cubic Li6NBr3 in Fm-3m; GGA-PBEsol; lattice parameter along the a axis 8.881 angstrom; calculated density 2.801 g/cc; nearest-neighbor distance averaged over all atoms 2.210 angstrom; minimum first-shell distance around Li 1.890 angstrom; distance from lithium to the furthest atom in its first coordination sphere 1.890 angstrom [observed: a = 8.895 Å (diffraction)]
trigonal CoIrRu2 in P3m1, +2% biaxial strain in the (0001) plane; GGA-PBE; lattice parameter along the a axis 2.759 angstrom; lattice parameter c 25.04 angstrom; calculated density 13.69 g/cc; nearest-neighbor distance averaged over all atoms 2.600 angstrom; minimum first-shell distance around Ru 2.563 angstrom; distance from ruthenium to the furthest atom in its first coordination sphere 2.759 angstrom